First-principles data

Formula	Symmetry	System	experiment	Functional	Remark	Result
R8 Si	R-3	-	Si (diamond, Fd-3m): highest zone-centre phonon 519.5 cm⁻¹ (Raman)	SevenNet-0 (machine-learned potential)	without LO-TO splitting	highest optical phonon frequency at Γ 336 cm-1
Ba2SnTiO6	R-3m	on the lattice of Pb2SnTiO6	-	PBE	-	lowest optical-branch frequency at the BZ center (negative for an imaginary mode) 114.5 cm-1; one-third of the trace of the high-frequency dielectric tensor 5.289; orientationally averaged refractive index in the long-wavelength limit 2.300; birefringence Δn (n_e − n_o) 0.006
Pt2PdNiSi4	Pm, monoclinic	-1% isotropic strain within the (100) plane	-	PBEsol	-	distance from Si to its farthest first-shell neighbor 2.698 Å; lattice strain Δd/d_0 of the (100) planes 1.006 %
rhombohedral BaTiO3	R3m	-	volume 12.83 Å³/atom (diffraction)	rigid-ion Morse (force field)	doubtful	mean atomic volume 12.8 Å^3/atom
Mg4Se3S	Pm-3m	-	-	GW (G0W0 from PBE)	-	theoretical E_g^dir 2.974 eV
Ni2PCl	P-4m2	+1.6% biaxial strain in the (110) plane, other dimensions held	-	PET-OMat-S (machine-learned potential)	-	strain energy per atom 5.078 meV per atom; average in-plane stress (σ_xx + σ_yy)/2 (tensile > 0) 3.103 GPa
CsRbSn2Br6	P4/mmm	-	-	PBEsol	-	theoretical bandgap energy 0.42 eV
CdZnGeO4	Imma, orthorhombic	-	-	SevenNet-0 (machine-learned potential)	-	lowest optical-branch frequency at the BZ center (negative for an imaginary mode) 59.08 cm-1
Cd2SeSO8	Amm2, orthorhombic	+0.8% isotropic strain within the (001) plane	-	PBE+D3(BJ)	-	mean atomic volume 14.1 Å^3/atom
TiNbCo4	F-43m	+2.4% biaxial strain in the (111) plane	-	MACE-MPA-0 (machine-learned potential)	-	mean atomic volume 13.0 Å^3/atom
C15 ZrV2	Fd-3m, cubic	-0.5% isotropic strain within the (110) plane	-	SevenNet-l3i5 (machine-learned potential)	-	strain energy per atom 0.046 meV per atom; average in-plane stress (σ_xx + σ_yy)/2 (tensile > 0) -0.086 GPa
ZrSiC2	P3m1, trigonal	-	-	PET-MAD-S 1.6 (machine-learned potential)	without LO-TO splitting	highest optical phonon frequency at Γ 914 cm-1
Ir3AgCu4Al8	Cm	-1% biaxial strain in the (100) plane	-	PET-OMAD-S (machine-learned potential)	-	strain energy per atom 2.298 meV per atom; average in-plane stress (σ_xx + σ_yy)/2 (tensile > 0) -2.502 GPa
Cd2Zn2S3Se	P3m1, trigonal	-3% isotropic strain within the (0001) plane	-	PBEsol	-	lattice parameter a 3.856 Å; c 13.56 Å; mass per unit volume 5.050 g/cc; average nearest-neighbor distance 2.389 Å; shortest Zn nearest-neighbour distance 2.303 Å; distance from Zn to its farthest first-shell neighbor 2.352 Å
TiSiO4	F-43m	-	-	LDA	-	mean atomic volume 20.0 Å^3/atom
Fe2O3	R-3c, rhombohedral	uniaxial [1-100] strain of +0.5%	unstrained Fe2O3 (α (hematite), R-3c): saturation moment per atom 0.002 μB (in a saturating field, along perpendicular to [111], weak ferromagnetic moment of canted antiferromagnet)	PBE	-	magnetic moment per atom 0.40 μB per atom
Zn2SSe	F-43m, cubic	-	-	AM05	-	mean atomic volume 20.9 Å^3/atom
Ba2TiRuO6	Fm-3m	-	-	PBEsol	-	magnetic moment per atom 0.20 μB per atom
Cd3S2Se	C2/m, monoclinic	-1.2% isotropic strain within the (001) plane	-	PET-MAD-S 1.6 (machine-learned potential)	-	mean atomic volume 20.8 Å^3/atom
Fe2IrPd	P4/mmm, tetragonal	-	-	MACE-MPA-0 (machine-learned potential)	not the ground state	formation energy per atom -0.02 eV per atom
Rb4Si2GeCS2	Cm, monoclinic	uniaxial [100] strain of +0.8%	-	PBE	-	strain energy per atom 0.138 meV per atom; uniaxial stress (tension positive) 0.215 GPa
fluorite-type SrCl2	-	+2% biaxial (001) strain at constant perpendicular cell length	unstrained SrCl2 (Fm-3m): band gap 7.5 eV (Cl K and L2)	HSE06+D3(BJ)-ATM	-	theoretical bandgap energy 6.49 eV
LiTaO3	Cmcm	-	LiTaO3 (R3c): band gap 4.7 eV	HSE06@PBE	-	theoretical bandgap energy 5.58 eV
RbBiZr2O6	P4/mmm	-	-	PBE	-	mean atomic volume 14.5 Å^3/atom
Cu3Pt	Imm2, orthorhombic	-	-	PBE	-	density of states N(E) averaged over approximately E_F ± 0.2 eV 0.388 states/eV per atom; mean Fermi speed 6.501 10⁵ m/s
MnMoB2	I-4m2	on the lattice of WMoB2	-	PBE	-	theoretical bandgap energy 0.00 eV
Mg2Co2OF6	Fd-3m, cubic	-	-	PBE+U	-	formation energy per atom -2.72 eV per atom
B4Ge	R-3m, rhombohedral	-	-	PET-OMat-S (machine-learned potential)	-	formation energy per atom 0.32 eV per atom
ZrPt7Si5Ge3	Pm, monoclinic	-	-	PBEsol	-	mass per unit volume 11.93 g/cc; average nearest-neighbor distance 2.483 Å; lattice parameter a 6.086 Å; b lattice parameter 3.564 Å; c 11.71 Å; cell angle beta (conventional cell) 95.99 °
WO3	P4/nmm	-	volume 13.83 Å³/atom (diffraction)	PET-OMat-S (machine-learned potential)	doubtful	mean atomic volume 14.3 Å^3/atom
ScTaO2	Pnnm, orthorhombic	-0.5% isotropic strain within the (100) plane	-	PBEsol	-	lattice parameter a 4.957 Å; b lattice parameter 6.057 Å; c 2.816 Å; mass per unit volume 10.13 g/cc; average nearest-neighbor distance 2.227 Å; shortest O nearest-neighbour distance 2.226 Å
PdO2	P42/mnm, tetragonal	-	-	r2SCAN	doubtful: it includes the strain energy of another functional's geometry	formation energy per atom -0.45 eV per atom